Simulation summary

[PBEsol+D3(BJ)] Te-I: volume = 30 Å3/atom; vs measured: volume 33.94 Å³/atom (diffraction)
[DFT (PBEsol)] Nb6AlAs in Pm-3: N(E) within ~0.2 eV of EF = 1.225 states/eV per atom
[DFT-LDA] RhCo3 in P-6m2: magnetization M = 0.0 μ_B/atom
[DFT (PBE)] LiCo4Au2Cd in Pmmm: N(E) within ~0.2 eV of EF = 0.971 states/eV per atom, electron spin polarization in an energy window around EF = -69.90 %, largest atomic spin magnetic moment = 1.725 μ_B